DFT results

## Sb2O4Se (space group No. 12), 6 GPa
TPSS results
average DOS within approximately ±0.2 eV of the Fermi level: 0.327 states/eV per atom

## MgZn3B (space group P6/mmm), at 6 GPa
WC results
average DOS within approximately ±0.2 eV of the Fermi level: 0.305 states/eV per atom

## Ti4TaCN4 (space group No. 44)
GGA-PBEsol results
average DOS within approximately ±0.2 eV of the Fermi level: 0.409 states/eV per atom

## TiNb2CN2 (space group Imm2), +1.5% uniaxial strain along [001]
GGA-PBE results
average DOS within approximately ±0.2 eV of the Fermi level: 0.345 states/eV per atom

## ordered W0.8Mo0.2N (space group No. 8), 4 GPa
r²SCAN results
average DOS within approximately ±0.2 eV of the Fermi level: 0.504 states/eV per atom

## CoNiCu (space group No. 156), -3% axial strain in the [1-100] direction
GGA-PBEsol results
average DOS within approximately ±0.2 eV of the Fermi level: 1.112 states/eV per atom
average band velocity magnitude at EF: 2.950 10⁵ m/s
spin polarisation near the Fermi level: -68.24 %
largest atomic spin magnetic moment: 1.622 μ_B

## monoclinic Cr3Se4 (space group C2/m), +2% uniaxial strain along [010]
GGA-PBE results
average DOS within approximately ±0.2 eV of the Fermi level: 0.329 states/eV per atom
spin polarisation near the Fermi level: 86.53 %
largest atomic spin magnetic moment: 3.385 μ_B
total energy per atom referenced to zero strain: 2.154 meV per atom
uniaxial tensile stress (negative in compression): 1.761 GPa
measured: unstrained Cr3Se4 (C2/m): ordered moment = 4 μB (for Cr, 4.2 K, Cr I site)

## ZrTaTi2Si4 (space group No. 25)
GGA-PBEsol results
average DOS within approximately ±0.2 eV of the Fermi level: 0.574 states/eV per atom

## Fe3NiB4 (space group No. 44), ε_biax = -1.2% in the (010) plane
GGA-PBEsol results
average DOS within approximately ±0.2 eV of the Fermi level: 0.543 states/eV per atom
spin polarisation near the Fermi level: -54.05 %
largest atomic spin magnetic moment: 1.277 μ_B
total energy per atom referenced to zero strain: 3.443 meV per atom
avg. in-plane stress (+ = tension): -5.766 GPa

## AlTaC2 (space group No. 156), cell parameters taken from AlVC2
GGA-PBEsol results
average DOS within approximately ±0.2 eV of the Fermi level: 0.128 states/eV per atom

## CoNiSi2 (space group Pmn21), +1% biaxial strain in the (100) plane
GGA-PBE results
average DOS within approximately ±0.2 eV of the Fermi level: 0.368 states/eV per atom
total energy per atom referenced to zero strain: 0.950 meV per atom
avg. in-plane stress (+ = tension): 1.255 GPa

## GdCo3B2 (space group No. 191), -3% axial strain in the [0001] direction
r²SCAN results
average DOS within approximately ±0.2 eV of the Fermi level: 0.323 states/eV per atom
spin polarisation near the Fermi level: 10.72 %
largest atomic spin magnetic moment: 6.761 μ_B

## SnGe (space group F-43m)
r²SCAN results
average DOS within approximately ±0.2 eV of the Fermi level: 0.015 states/eV per atom
structural energy difference relative to the P3m1 form: -64.66 meV per atom

## ordered NiGe0.5Si0.5 (space group No. 26), -0.5% axial strain in the [010] direction
DFT-LDA results
average DOS within approximately ±0.2 eV of the Fermi level: 0.271 states/eV per atom

## Mn4GaAlC2 (space group P-6m2)
GGA-PBEsol results
average DOS within approximately ±0.2 eV of the Fermi level: 0.621 states/eV per atom
spin polarisation near the Fermi level: -19.74 %
largest atomic spin magnetic moment: 1.680 μ_B

## KCo2Se2 (space group No. 139)
PW91 results
average DOS within approximately ±0.2 eV of the Fermi level: 0.754 states/eV per atom
spin polarisation near the Fermi level: 35.17 %
largest atomic spin magnetic moment: 0.898 μ_B
measured: ordered moment = 0.72 μB (single crystal, for Co, SQUID-VSM magnetisation)